Calculated properties

LDA predicts that the orthorhombic GeSiO<sub>4</sub>(0 1 0) surface in Cmmm (film 6.1 angstroms in thickness) has an electron affinity χ of 5.6 eV.
r²SCAN+rVV10 predicts that a 2D slab of BiI3-type FeCl<sub>3</sub> (1-layer-thick film) (remark: not the ground state) has an electron affinity χ of 6.5 eV.
LDA gives a 2D slab of monoclinic ZrSeS<sub>2</sub> in Pm (thickness of 2 layers) (remark: doubtful) an electron affinity χ of 5.2 eV.
AM05 predicts that the (11-20) surface of Ga3B2As4Sb in R3m (7.7 Å film) has an electron affinity χ of 3.9 eV.
When GeS (Pnma) is measured, the electron affinity is 4.11 eV (photoemission ionisation energy minus band gap). r²SCAN+rVV10 gives a 2D slab of α-GeS (thickness of 3 layers) an electron affinity χ of 3.5 eV.
In experiments on SnSe2 (P-3m1), the electron affinity is 5.18 eV (n-type). PBE+D3 gives a sheet of 1T-SnSe2 in P-3m1 (2 layers) an electron affinity χ of 5.4 eV.
GGA-PBE predicts that the monoclinic SnBaS<sub>2</sub>(0 1 0) surface in P2<sub>1</sub>/c (film 18.0 angstroms in thickness) has an electron affinity χ of 2.0 eV.
WC predicts that the monoclinic BiS<sub>2</sub>(0 0 1) surface in C2/m (film 4.4 angstroms in thickness) has an electron affinity χ of 4.0 eV.
HSE gives a (10-10) film of GaAl5N6 (about 9 Å thick ({11-20} on the underlying hexagonal axes), with Sc for the outermost Al) an electron affinity χ of 1.6 eV.
WC predicts that the orthorhombic AuKS(1 0 0) surface in Cmcm (film 15.7 angstroms in thickness) has an electron affinity χ of 2.3 eV.
GGA-PBEsol gives the (010) surface of Zn2SSe in Pmc21 (20.5 Å film) an electron affinity χ of 4.3 eV.
LDA predicts that a 2D slab of monoclinic Pt<sub>2</sub>SnS<sub>3</sub>Se<sub>3</sub> in Cm (1-layer-thick film) (remark: doubtful) has an electron affinity χ of 4.7 eV.
PBE+D3(BJ) gives a 2D slab of triclinic Re<sub>3</sub>Se<sub>4</sub>Cl in P-1 (thickness of 2 layers) an electron affinity χ of 5.2 eV.
HSEsol predicts that the beta-Sn<sub>3</sub>N<sub>4</sub>(10-10) surface (film 7.6 angstroms in thickness) has an electron affinity χ of 6.1 eV.
MS2 predicts that a slab cut parallel to the (001) plane of SiO<sub>2</sub> (ca. 9 Å thick) has an electron affinity χ of 4.3 eV.
Experiment gives SnO2 (P42/mnm) an electron affinity of 4.8 eV. r²SCAN gives the scrutinyite-type SnO<sub>2</sub>(1 0 0) surface (film 7.1 angstroms in thickness) an electron affinity χ of 6.5 eV.
HSE predicts that the orthorhombic TiZrO<sub>4</sub>(1 0 0) surface in Pmn2<sub>1</sub> (film 3.9 angstroms in thickness) has an electron affinity χ of 2.8 eV.
r²SCAN gives a slab cut parallel to the (0001) plane of GaBa<sub>3</sub>N<sub>3</sub> (≈8-Å-thick layer with the outermost Ga substituted by In, indices in the ordered crystal's lattice basis) an electron affinity χ of 2.2 eV.
PBE+D3(BJ) predicts that a 2D slab of monoclinic ZrHfS<sub>2</sub>Se<sub>2</sub> in Cm (thickness of 2 layers) has an electron affinity χ of 5.2 eV.
LAK gives a sheet of Hf2SnS6 an electron affinity χ of 5.3 eV.
PW91 gives the trigonal ZnCd<sub>2</sub>MgS<sub>4</sub>(11-20) surface in P3m1 (film 8.0 angstroms in thickness) an electron affinity χ of 3.7 eV.
GGA-PBE predicts that the rhombohedral ZrSiC<sub>2</sub>(11-20) surface in R3m (film 9.9 angstroms in thickness) has an electron affinity χ of 2.9 eV.
PBE+SOC predicts that a slab cut parallel to the (110) plane of CdSe (approximately 8 Å thick, with S on the outermost Se sites) has an electron affinity χ of 4.5 eV.
PBE+D3(BJ) predicts that a sheet of MnBiSbTe4 in R3m (2 layers) has an electron affinity χ of 4.1 eV.
HSE03 gives a 2D slab of monoclinic Sn<sub>2</sub>Hf<sub>2</sub>Se<sub>3</sub>S<sub>5</sub> in Cm (thickness of 2 layers) (remark: doubtful) an electron affinity χ of 6.2 eV.
HSE06@PBE gives the trigonal Mg<sub>3</sub>STe<sub>2</sub>(11-20) surface in P3m1 (film 8.7 angstroms in thickness) an electron affinity χ of 3.1 eV.
revTPSS gives the (010) surface of Sc3InAlN5 in Imm2 (9.0 Å film) an electron affinity χ of 2.9 eV.
GGA-PBE predicts that the trigonal AlInP<sub>2</sub>(11-20) surface in P3m1 (film 8.0 angstroms in thickness) has an electron affinity χ of 3.8 eV.
GGA-PBEsol predicts that the (1 1 0) surface plane of cubic diamond (C) (H-passivated thin film, t = 16.4 Å) has an electron affinity χ of 0.9 eV.
rVV10 predicts that a 2D slab of hexagonal BiTeI in P6<sub>3</sub>mc (thickness of 2 layers) (remark: doubtful) has an electron affinity χ of 4.1 eV.
GGA-PBE gives the trigonal Zn<sub>3</sub>CdO<sub>4</sub>(11-20) surface in P3m1 (film 6.7 angstroms in thickness) an electron affinity χ of 4.8 eV.
LDA predicts that the (100) surface of In2AlAs3 in I-4m2 (8.5 Å film) has an electron affinity χ of 4.3 eV.